WC predicts that ScAl4BN6 (space group P3m1) (remark: doubtful: it includes the strain energy of another functional's geometry) has a formation energy of -1.50 eV/atom.
In experiments on HfO2 (P21/c), the formation enthalpy is -1145 kJ/mol (monoclinic). LDA gives monoclinic HfO2 (space group P21/c) (remark: doubtful: it includes the strain energy of another functional's geometry) a formation energy of -4.05 eV/atom.
SevenNet-0 (machine-learned potential) gives Ti2Se (space group P-3m1) a formation energy of -0.72 eV/atom.
SCAN predicts that ordered Sc₁.₅Al₁.₅YN₄ (space group Cm) (remark: doubtful: it includes the strain energy of another functional's geometry) has a formation energy of -1.70 eV/atom.
PBEsol gives Si₄GeC₃ (space group P-43m) a formation energy of 0.19 eV/atom.
RPBE predicts that Sc₂ZrN₂S₂ (space group P-6m2) (remark: doubtful: it includes the strain energy of another functional's geometry) has a formation energy of -1.30 eV/atom.
LDA gives Sn2HfS5Se (space group P3m1) (remark: doubtful: it includes the strain energy of another functional's geometry) a formation energy of -0.86 eV/atom.
As measured, AlSb (F-43m) has a formation enthalpy of -50.4 kJ/mol (298 K, tabulated standard enthalpy). r2SCAN gives zincblende AlSb a formation energy of -0.27 eV/atom.
PBE predicts that CsCuBr₃ (space group C222₁) (remark: doubtful: it includes the strain energy of another functional's geometry) has a formation energy of -1.01 eV/atom.
PBEsol gives LuTaO4 (space group Pmn21) (remark: doubtful) a formation energy of -3.13 eV/atom.
PBE gives ordered Mg₀.₅Zn₀.₅O (space group Cmmm) a formation energy of -2.03 eV/atom.
PBE gives Ga₃As₂P (space group I-4m2) a formation energy of -0.37 eV/atom.
PBE predicts that Pt₃PdSi₄ (space group Pm) (remark: doubtful: it includes the strain energy of another functional's geometry) has a formation energy of -0.61 eV/atom.
PBE gives PtPdGeSi (space group Pm) a formation energy of -0.51 eV/atom.
PBEsol predicts that Hf4C3N (space group R-3m) has a formation energy of -1.31 eV/atom.
PBE gives ordered In₀.₅Al₀.₅As₀.₅Sb₀.₅ (space group R3m) a formation energy of -0.23 eV/atom.
LDA gives HfSSe (space group P-3m1) (remark: doubtful: it includes the strain energy of another functional's geometry) a formation energy of -1.50 eV/atom.
Experiment gives ThNi5 (P6/mmm) a formation enthalpy of -209 kJ/mol (give or take 0.02, by direct synthesis calorimetry). optB86b-vdW gives CaCu5-type ThNi₅ (remark: doubtful: it includes the strain energy of another functional's geometry) a formation energy of -0.42 eV/atom.
PET-OMAD-S (machine-learned potential) predicts that InBPSb (space group Pmm2) has a formation energy of 0.18 eV/atom.
PBE+rVV10L gives Ba₂TiRuO₆ (space group Fm-3m) a formation energy of -2.57 eV/atom.
TPSS gives a sheet of InSbSeTe2 (remark: doubtful: it includes the strain energy of another functional's geometry) a formation energy of -0.28 eV/atom.
SevenNet-l3i5+D3(BJ) (machine-learned potential) gives InGa₂N₃ (space group P6₃mc) a formation energy of -0.35 eV/atom.
PBEsol gives PbGeSi₁₀ (space group Cm) a formation energy of 0.12 eV/atom.
LDA predicts that InCuBr₃ (space group P2₁/c) has a formation energy of -0.77 eV/atom.
rSCAN gives LiIrF₆ (space group R-3) (remark: doubtful: it includes the strain energy of another functional's geometry) a formation energy of -2.09 eV/atom.
PBEsol predicts that KAuO (space group P6₃/mmc) has a formation energy of -0.35 eV/atom.
PBE gives InAlO3 (space group R3) a formation energy of -2.16 eV/atom.
MACE-MPA-0 (machine-learned potential) predicts that Pb3ZrHf2O9 (space group Pm) has a formation energy of -2.68 eV/atom.
PET-OMat-S (machine-learned potential) gives Ta₄ZrN₅ (space group P-6m2) a formation energy of -1.25 eV/atom.
r2SCAN gives Cu3FeSb2 (space group P4mm) (remark: doubtful: it includes the strain energy of another functional's geometry) a formation energy of 0.12 eV/atom.
When SnTe (Fm-3m) is measured, the formation enthalpy is -60.7 kJ/mol (298 K). MACE-MPA-0 (machine-learned potential) predicts that SnTe (space group F-43m) (remark: doubtful: it includes the strain energy of another functional's geometry) has a formation energy of -0.06 eV/atom.
r2SCAN predicts that ZrSiC₂ (space group P3m1) (remark: doubtful: it includes the strain energy of another functional's geometry) has a formation energy of -0.17 eV/atom.